Computed values

Calculations on TbMnSb2 [P4/nmm, No. 129] (+1.2% isotropic strain within the (001) plane) with GGA-PBEsol yield a relative change in the (001) interplanar spacing of -1.081 %.
With AM05, we obtain for KAlTe2 [P42/m, No. 84] a mh* (harmonic average over directions) of 0.914 m_e.
Calculations on InAuSb [F-43m, No. 216] with WC yield a formation energy of -0.09 eV/atom.
Calculations on C6H8Cl2N2Pd [P2/c, No. 13] (+2% isotropic strain within the (010) plane) with r²SCAN+rVV10 yield a unit-cell parameter a of 7.070 Å, a unit-cell edge length b of 10.33 Å, a c-axis length of 6.699 Å, a mass per unit volume of 2.158 g/cc, a mean distance to the closest neighbouring atom of 1.278 Å and a shortest N–neighbor distance in the first coordination shell of 1.024 Å. In the lab, C6H8Cl2N2Pd (P2/c) shows a = 7.073, b = 10.408, c = 6.702 Å (single crystal, 296 K, single-crystal X-ray diffraction, on the paper's own axes).